Calculated properties

r²SCAN+U run on La4Ni3O8 in I4/mmm finished: formation energy from the elements = -2.72 eV/atom
r²SCAN run on Ti2GaGe3 in C2 finished: formation energy from the elements = -0.38 eV/atom
HSE06+D3 run on Ag2MgGeTe4 in I-4 finished: formation energy from the elements = -0.28 eV/atom
r²SCAN+rVV10 run on As2Te2Se in R-3m finished: formation energy from the elements = -0.05 eV/atom
r²SCAN run on ZrCoSb in P-62m finished: formation energy from the elements = -0.47 eV/atom
r²SCAN+U run on Pt2TiO6 in Pnma finished: formation energy from the elements = -1.52 eV/atom
r²SCAN run on ScAlO3 in Pbcn finished: formation energy from the elements = -3.54 eV/atom
r²SCAN+rVV10 run on ScIn2S4 in Cmmm finished: formation energy from the elements = -1.20 eV/atom
r²SCAN+U run on BaCuAs2O7 in P2_1/c finished: formation energy from the elements = -1.83 eV/atom
r²SCAN run on In6MoO12 in R-3 finished: formation energy from the elements = -1.88 eV/atom
r²SCAN run on CoSi3 in Im-3 finished: formation energy from the elements = 0.27 eV/atom
r²SCAN run on MnInAlS4 in I-4 finished: formation energy from the elements = -1.04 eV/atom
r²SCAN+rVV10 run on Nb2PdTe6 in P-31m finished: formation energy from the elements = -0.34 eV/atom
r²SCAN+rVV10 run on Cs3LiMgSe2I2 in I-4m2 finished: formation energy from the elements = -1.65 eV/atom
r²SCANh run on tetragonal zircon BiVO4 in I41/amd finished: formation energy from the elements = -2.10 eV/atom
r²SCAN run on CaMg2P2 in Pnma finished: formation energy from the elements = -0.99 eV/atom
HSE run on As2TeO8 in P2_1/c finished: formation energy from the elements = -0.94 eV/atom
HSE run on scheelite-type ZrSiO4 finished: formation energy from the elements = -3.21 eV/atom [measured: ZrSiO4 (zircon, I41/amd): formation enthalpy -2033.4 kJ/mol (298 K)]
GGA-PBEsol run on Sc6SiN4 in I4/mmm finished: formation energy from the elements = -1.63 eV/atom
DFT-LDA run on TaCr2 in Fd-3m finished: formation energy from the elements = -0.10 eV/atom [measured: formation enthalpy -27 kJ/mol (at 298 K, from earlier thermochemical measurements)]
r²SCAN run on MoAlP in P4/nmm finished: formation energy from the elements = -0.51 eV/atom
r²SCAN run on Zr3Al2 in P4_2/mnm finished: formation energy from the elements = -0.44 eV/atom [measured: formation enthalpy -245 kJ/mol (tetragonal Al2Zr3 type (tP20), 298 K, solution calorimetry in liquid Al)]
r²SCAN run on CsSr2LaNi8P8 in P4mm finished: formation energy from the elements = -0.84 eV/atom
r²SCAN run on DyBO3 in C2/c finished: formation energy from the elements = -3.40 eV/atom
r²SCAN+rVV10 run on BaLaThCu3Bi3Sb in Cc finished: formation energy from the elements = -0.70 eV/atom
r²SCAN run on Li3MgGe5 in Amm2 finished: formation energy from the elements = -0.09 eV/atom
r²SCAN+rVV10 run on NaCu3S3 in P63/mmc, no spin finished: formation energy from the elements = -0.51 eV/atom
r²SCAN run on RuGaAl in P4/nmm finished: formation energy from the elements = -0.56 eV/atom
GGA-PBEsol run on ScW2B4 in Immm finished: formation energy from the elements = -0.70 eV/atom
r²SCAN+rVV10 run on MgZnTe3 in Pnma finished: formation energy from the elements = -0.60 eV/atom
r²SCAN run on TiMo3N4 in P-6m2 finished: formation energy from the elements = -0.85 eV/atom
r²SCAN run on Li3Nb2N4 in R-3m finished: formation energy from the elements = -1.02 eV/atom